Computed values

When InAlGa6P8 (Pm) (uniaxial strain ε = +0.8% along [010]) is calculated with HSE06@PBE, the calculated band gap is 2.11 eV.

When HInO2 (Pmn21) is measured, the optical gap is 3.7 eV (at an unstated temperature, by diffuse reflectance, on a powder). When HInO2 (Pmn21) is calculated with PBEsol, the calculated band gap is 1.98 eV.

When VCu3Se2S2 (Cmm2) ((010)-plane biaxial strain: +1.2%) is calculated with PBE, the calculated band gap is 0.86 eV.

We ran PBEsol on Ga3In3N4Sb2 (Cm) ((100)-plane biaxial strain: -3%) and found that its calculated band gap is 0.00 eV.

In experiments on unstrained Cd2CaP2 (P-3m1), the band gap is 1.58 eV (powder, photoluminescence). We ran HSE06@PBE on Cd2CaP2 (P-3m1) (uniaxial strain ε = +0.8% along [11-20]) and found that its calculated band gap is 1.65 eV.

As measured, ZnO (P63mc) has a band gap of 3.37 eV (wurtzite). When zinc monoxide (ZnO) is calculated with GW (G0W0 from PBE), the calculated band gap is 1.93 eV.

When Si2N2O (Cmc21) (-3% biaxial strain in the (001) plane, other dimensions held) is calculated with HSE06@PBE, the calculated band gap is 7.13 eV.

When dicesium tin hexaiodide (Cs2SnI6) (Fm-3m) (ε_biax = -3% in the (001) plane, all other strains zero) is calculated with LDA, the calculated band gap is 0.00 eV.